{"formula": "cubic ordered Sn0.75Si0.25C", "sg": "P-43m", "case": "(001) plane strained biaxially by +1%", "xc": "HSE06@PBE", "calculated minimum direct band gap [eV]": 2.293}
{"formula": "monoclinic Zr2SnPtS8", "sg": "C2/m", "xc": "HSE06@PBE", "calculated minimum direct band gap [eV]": 1.319}
{"formula": "tetragonal BaTiO3", "xc": "GW (G₀W₀@LDA)", "calculated minimum direct band gap [eV]": 3.812, "experimental value": "smallest direct gap = 3.05 eV (298 K, optical absorption)"}
{"formula": "alpha-Si3N4", "case": "(0001) plane strained biaxially by -0.8%", "xc": "PBE0@PBE", "calculated minimum direct band gap [eV]": 7.059, "experimental value": "unstrained Si3N4 (P31c): optical gap = 5.6 eV (powder, diffuse reflectance edge)"}
{"formula": "tetragonal ordered Zr0.75Hf0.25O2", "sg": "P4/mmm", "case": "at 3 GPa", "xc": "PBE+rVV10L", "calculated minimum direct band gap [eV]": 3.416}
{"formula": "rhombohedral ordered GaP0.25As0.75", "sg": "R3m", "xc": "PBE+D3(BJ)", "calculated minimum direct band gap [eV]": 0.740, "experimental value": "GaP0.25As0.75 (alloy, F-43m): band gap = 1.72 eV (film, photoluminescence)"}
{"formula": "rhombohedral CaCO3", "sg": "R-3c", "case": "at 5 GPa", "xc": "PBE0@PBE", "calculated minimum direct band gap [eV]": 8.216}
{"formula": "orthorhombic TiGeO4", "sg": "Cmmm", "case": "in the SnGeO4 lattice", "xc": "GW (G₀W₀@PBE)", "calculated minimum direct band gap [eV]": 2.104}
{"formula": "cubic CsCdBr3", "xc": "HSE06@PBE", "calculated minimum direct band gap [eV]": 2.199, "experimental value": "CsCdBr3 (P63/mmc): optical gap = 4.1 eV (experimental value quoted from earlier work)"}
{"formula": "Sn2S3Se", "sg": "Ima2", "case": "+1% biaxial strain in the (001) plane, other dimensions held", "xc": "r2SCAN meta-GGA", "calculated minimum direct band gap [eV]": 1.074}
{"formula": "AlB5N6", "sg": "P-62m", "case": "+3% biaxial strain in the (0001) plane", "xc": "PBE+D3(BJ)", "calculated minimum direct band gap [eV]": 3.121}
{"formula": "monoclinic ordered GeS0.5Te0.5", "sg": "Pm", "xc": "B3LYP", "calculated minimum direct band gap [eV]": 1.229}